Simulation summary

the RPA on the volume (on r²SCAN's orbitals) gives cubic Pa-Fe compound PaFe$_{2}$ (Fd$\bar{3}$m) an equilibrium volume V$_{0}$ within the random phase approximation (RPA) of 15.31 Å³/atom.
the RPA on the volume (on r²SCAN's orbitals) predicts that NaFeO3 (C2/m) has an equilibrium volume V$_{0}$ within the random phase approximation (RPA) of 11.27 Å³/atom.
the RPA on the volume (on r²SCAN's orbitals) predicts that monoclinic Na$_{2}$SnOsO$_{6}$ (sodium tin osmium oxide) (P2$_{1}$/c) has an equilibrium volume V$_{0}$ within the random phase approximation (RPA) of 11.33 Å³/atom.
the RPA on the volume (on r²SCAN's orbitals) gives monoclinic Ta$_{2}$NiH$_{3}$ (tantalum nickel hydride) (Cc) an equilibrium volume V$_{0}$ within the random phase approximation (RPA) of 8.79 Å³/atom.
the RPA on the volume (on PBEsol's orbitals) predicts that NaBaAlWO6 (P4/nmm) has an equilibrium volume V$_{0}$ within the random phase approximation (RPA) of 11.64 Å³/atom.
the RPA on the volume (on r²SCAN's orbitals) predicts that monoclinic bismuth indate (BiInO$_{3}$) (C2/c) has an equilibrium volume V$_{0}$ within the random phase approximation (RPA) of 14.48 Å³/atom. In experiments on BiInO3 (Pna21), the volume is 13.99 Å³/atom (diffraction).
the RPA on the volume (on r²SCAN's orbitals) gives SrCdHf2O6 (Cmcm) an equilibrium volume V$_{0}$ within the random phase approximation (RPA) of 12.93 Å³/atom.
the RPA on the volume (on r²SCAN's orbitals) gives trigonal Sr$_{3}$Ni$_{2}$H$_{9}$ (strontium nickel hydride) (P$\bar{3}$m1) an equilibrium volume V$_{0}$ within the random phase approximation (RPA) of 10.66 Å³/atom.
the RPA on the volume (on r²SCAN's orbitals) gives monoclinic HfWO$_{4}$ (hafnium tungsten oxide) (P2$_{1}$/c) an equilibrium volume V$_{0}$ within the random phase approximation (RPA) of 11.78 Å³/atom.
the RPA on the volume (on r²SCAN's orbitals) predicts that rhombohedral CoAuO$_{2}$ (cobalt gold oxide) (R$\bar{3}$m) has an equilibrium volume V$_{0}$ within the random phase approximation (RPA) of 11.11 Å³/atom.
the RPA on the volume (on r²SCAN's orbitals) predicts that Re3HSe4 (P-1) has an equilibrium volume V$_{0}$ within the random phase approximation (RPA) of 20.02 Å³/atom.
the RPA on the volume (on r²SCAN's orbitals) predicts that orthorhombic CoAlB$_{3}$O$_{7}$(OH) (Cmce) has an equilibrium volume V$_{0}$ within the random phase approximation (RPA) of 7.08 Å³/atom.